Simulation summary

* CdI2-type nickel ditelluride: r²SCAN+rVV10 cell volume per atom 23 A^3/atom [observed: volume = 22.94 Å³/atom (diffraction)]
* NaH (Fm-3m): PBEsol cell volume per atom 14 A^3/atom [observed: volume = 14.53 Å³/atom (diffraction)]
* trigonal Pt₂NiSi₆ (P-3m1, #164): PET-OMat-S (machine-learned potential) cell volume per atom 15 A^3/atom
* hexagonal Ag₃Cu₃Ga₂ (P-6m2, #187): PBEsol cell volume per atom 14 A^3/atom
* R8 Si (R-3): SCC-DFTB (tight binding) cell volume per atom 18 A^3/atom [observed: Si (Fd-3m): volume = 20.02 Å³/atom (diffraction)]
* trigonal YGaN₂ (P3m1, #156), -1.2% biaxial strain in the (0001) plane: PBE cell volume per atom 15 A^3/atom
* monoclinic InGaTe₃ (C2/m, #12): PBE cell volume per atom 33 A^3/atom
* monoclinic Nb₄TaVC₂N₄ (Cm, #8), +2% uniaxial strain along [100]: PET-OMat-S (machine-learned potential) cell volume per atom 11 A^3/atom
* Zn2STe (R3m), +1.5% uniaxial strain along [0001]: r²SCAN cell volume per atom 24 A^3/atom
* cubic boron monoarsenide: GFN1-xTB (tight binding) cell volume per atom 13 A^3/atom [observed: volume = 13.63 Å³/atom (diffraction)]
* trigonal ZrTaWN₃ (P3m1, #156), at 10 GPa: PET-OMAD-S (machine-learned potential) cell volume per atom 10 A^3/atom
* tetragonal ordered InP₀.₄As₀.₄Sb₀.₂ (I-4m2, #119): PET-OMAD-S+D3(BJ) (machine-learned potential) cell volume per atom 27 A^3/atom